Calculated properties

Calculations on Cs2LiBiBr6 (Fm-3m, No. 225) with DFT (PBEsol) yield a cell volume per atom of 34 Å³/atom.
With SCAN, we obtain for ordered Hf0.5Zr0.5N (P4/mmm, No. 123) an average DOS within approximately ±0.2 eV of the Fermi level of 0.302 states/eV per atom and a mean Fermi speed of 10.44 10⁵ m/s.
Calculations on diamond-cubic germanium (Fd-3m, No. 227) with DFT (PBE) yield an empirical-model Hv of 6.678 GPa, a longitudinal wave speed c_L in a polycrystal of 4.844 km/s, a shear sound speed (polycrystalline) of 2.958 km/s and a Debye temperature from elastic constants of 337.8 K. In experiments on it, the microindentation hardness is 7.644 GPa, the longitudinal speed of sound is 5.18 km/s (293 K), the transverse speed of sound is 3.207 km/s (cubic, 0 K) and the Debye temperature is 375 K (0 K, from elastic constants).
With DFT (PBE), we obtain for V3Se4 (C2/m, No. 12) (+1% biaxial strain in the (001) plane) an average DOS within approximately ±0.2 eV of the Fermi level of 0.434 states/eV per atom, a spin polarisation of the electronic states near the Fermi level of 23.16 % and a maximum spin magnetic moment on a single atom of 2.291 μB.
Calculations on MoAl5 (P6322, No. 182) (-2% uniaxial strain along [0001]) with DFT (PBEsol) yield an average DOS within approximately ±0.4 eV of the Fermi level of 0.201 states/eV per atom, an E(ε) − E(0) of 5.050 meV/atom and an applied uniaxial stress (σ > 0 for tension) of -5.427 GPa.
Calculations on HfSn3O8 (Cmmm, No. 65) (-1.5% biaxial strain in the (001) plane, other dimensions held) with DFT (PBE) (remark: without LO-TO splitting) yield a highest Γ-point phonon frequency of 765 cm⁻¹.
With DFT (r2SCAN), we obtain for LaPtSb (F-43m, No. 216) a ΔH_f of -1.3 eV/atom.
With DFT (LDA), we obtain for 2H-zinc sulfide a modulus of rigidity (Hill average) of 36.65 GPa, a modulus of elasticity (Hill average) of 96.35 GPa, an elastic stiffness constant C11 of 137.7 GPa, an elastic stiffness constant C12 of 65.79 GPa and an elastic stiffness constant C13 of 51.87 GPa. As measured, it has a shear modulus of 33.3 GPa (single crystal), a Young's modulus of 87.3 GPa (single crystal), a C11 of 131.2 GPa, a C12 of 66.3 GPa and a C13 of 46 GPa (single crystal, ultrasonic).